Simulation summary

Br12Ca2HfTh [Pmm2, No. 25]
functional: r2SCAN+D3(BJ)
mean atomic volume: 28.4 Å3/atom

CoFe4Mn4 [I4/mmm, No. 139]
functional: PET-OMat-S (machine-learned potential)
mean atomic volume: 11.2 Å3/atom

Cu2LaP2 [P-3m1, No. 164]
functional: r²SCAN
mean atomic volume: 18.4 Å3/atom

Ni2V [C2/m, No. 12]
functional: r²SCAN
mean atomic volume: 11.1 Å3/atom
lab value: Ni2V (Immm): volume 11.57 Å³/atom (diffraction)